Within r²SCAN, a neutral Zn vacancy (V_{Zn}) in ScZnAlO4 (scandium zinc aluminum oxide) in R3m, No. 160 (28-atom cell, from the pure elements) (remark: doubtful: it includes the strain energy of another functional's geometry) is found to have a formation enthalpy of 6.41 eV.

A Cl-for-Se substitution (Cl_{Se}) (next to 1 Cd, 1 Mg and 4 Sn) in MgCdSn2Se4 (magnesium cadmium tin selenide) in Cmmm, No. 65 (6.25% Cl) was studied in GGA-PBE, where its density of electronic states g(E) within roughly 0.4 eV on either side of the Fermi level equals 0.125 states/eV per atom.

a (001)-oriented diamond cubic elemental silicon surface in Fd-3m, No. 227 (20.4 Å film, hydrogen-capped) was studied in MACE-MPA-0 (machine-learned potential), where its surface formation energy with respect to the bulk and H2 molecules equals 0.525 J m-2.

Within HSE03, a (001)-oriented rock-salt scandium(III) nitride surface (6.8 Å film) is found to have an E_vac − E_VBM of 3.94 eV.

Within GGA-PBEsol, a (110)-oriented boron antimonide surface in F-43m, No. 216 (9.3 Å film) is found to have an electron affinity (EA) of 4.61 eV.

Within PET-OMat-S (machine-learned potential), FeCoP (iron cobalt phosphide) in P-62m, No. 189 is found to have a bulk modulus B of 214 GPa.

Measurements on VPt3 (I4/mmm) find a saturation moment per atom of 0.025 μB (4.2 K, high-field magnetization to 150 kOe). Within GGA-PBE, D022 VPt3 in I4/mmm, No. 139 is found to have a magnetic moment of 0.15 Bohr magnetons per atom.

Within rev-vdW-DF2, a neutral Mo vacancy (V_{Mo}) (next to 6 Se) in MoSeTe in P-6m2, No. 187 (24-atom cell) (remark: doubtful: the moment doesn't fit the electron count, so bands are partly filled on this k-mesh) is found to have a total spin magnetic moment of the cell of 1.476 μ_B and a maximum atom-resolved spin moment of 0.318 μ_B.

Within BLYP, the (110) surface of TiAuCu2 in P4/mmm (6.7 Å film) is found to have a workfunction of 3.83 eV.

Within GGA-PBEsol, the (110) face of V-Mn-Fe compound V2MnFe in P4/mmm, No. 123 (4.0 Å film) is found to have a workfunction of 4.72 eV.

As substituting for Si (next to 4 Si) in GeSi5 in Imm2 (20% As) was studied in GGA-PBEsol, where its unit-cell edge length a equals 3.927 Å, its lattice constant b equals 11.64 Å, its lattice parameter c equals 5.471 Å, its doped-site bond distance d_avg, averaged over the 4 nearest neighbours equals 2.420 Å and its volumetric strain based on volume per atom equals 1.429 %.

Within GGA-PBEsol, a (11-20)-oriented Zn2SSe surface in R3m, No. 160 (7.8 Å film) is found to have an electron affinity (EA) of 3.70 eV.